{"formula": "Bi3 In1 S6", "sg": "R3m", "case": "under biaxial strain of +1.5% in the (0001) plane", "xc": "rVV10", "energy difference ΔE with respect to the unstrained lattice [meV atom⁻¹]": 3.494, "average in-plane stress (σ_xx + σ_yy)/2 (tensile > 0) [GPa]": 1.421}
{"formula": "S2 Sn1 Sr1", "sg": "R-3m", "case": "at the lattice parameters of SrPbS2", "xc": "DSH", "calculated band-gap energy [eV]": 2.13}
{"formula": "O1 Sc3", "sg": "R-3c", "xc": "SevenNet-0 (machine-learned potential)", "E_form [eV atom⁻¹]": -1.51}
{"formula": "YNbO4", "sg": "I41/amd", "xc": "GGA-PBEsol", "volume per atom [Å³/atom]": 14.4, "experiment": "YNbO4 (C2/c): volume = 12.36 Å³/atom (diffraction)"}
{"formula": "Ga1 K1 Mg2 S4", "sg": "I-42m", "xc": "GGA-PBEsol", "B_0 [GPa]": 41}
{"formula": "Ga2 S4 Sb1", "sg": "I4/m", "xc": "DFT-LDA", "E_form [eV atom⁻¹]": -0.51}
{"formula": "RbHBrI", "sg": "Pm", "xc": "HSE06+BSE", "E_b^exc of the direct-exciton ground state [eV]": 1.048, "lowest bright exciton energy [eV]": 3.723, "refractive index at 589 nm including excitonic effects": 1.929}
{"formula": "Ti3Cr2", "sg": "R-3m", "xc": "LAK", "E_form [eV atom⁻¹]": 0.24}
{"formula": "Mg3Au2Cu", "sg": "Cmmm", "xc": "r2SCAN+rVV10", "electronic density of states near the Fermi level (within about 0.2 eV) [states/eV per atom]": 0.260}
{"formula": "O2 Sn1 Sr1", "sg": "Pmmn", "xc": "r2SCAN meta-GGA", "static ε_r": 8.4}
{"formula": "Fr5CuO2Te", "sg": "P4/mmm", "case": "-2% biaxial strain in the (110) plane", "xc": "r2SCAN meta-GGA", "remark": "without LO-TO splitting", "top zone-centre optical mode [cm^-1]": 619}
{"formula": "CoTlSi", "sg": "P21/m", "xc": "PBEsol+DMFT", "largest screened d-shell local moment in the paramagnetic phase [Bohr magnetons]": 0.130, "largest unscreened (instantaneous) d-shell local moment [Bohr magnetons]": 1.348, "mass enhancement m*/m": 1.237}
{"formula": "ordered Ga0.75Al0.25Sb0.5As0.5", "sg": "Fmm2", "xc": "PET-OMat-S (machine-learned potential)", "E_form [eV atom⁻¹]": -0.23}
{"formula": "C1 Nb2 Si1", "sg": "Pmm2", "xc": "HSE06 hybrid DFT", "B_0 [GPa]": 201}
{"formula": "AuSn2Sb", "sg": "R3m", "xc": "PET-OMAD-S (machine-learned potential)", "volume per atom [Å³/atom]": 25.7}
{"formula": "Hg1 Li2 Se1", "sg": "Fm-3m", "xc": "WC", "E_form [eV atom⁻¹]": -0.73}